When ZrIr4Ag intermetallic [No. 216] is calculated with DFT (PBE), the calculated electronic band gap is 0.00 eV.

When lead hafnium tin oxide (Pb2HfSnO6) [No. 99] is calculated with HSE03, the calculated electronic band gap is 3.34 eV.

Experimentally, CsCl (Pm-3m) at ambient pressure has a band gap of 8.3 eV. When β-CsCl (at 2 GPa) is calculated with GW (G0W0 from PBE), the calculated electronic band gap is 7.61 eV.

We ran DFT (PBE) on WAsI [No. 187] (at 3 GPa) and found that its calculated electronic band gap is 0.00 eV.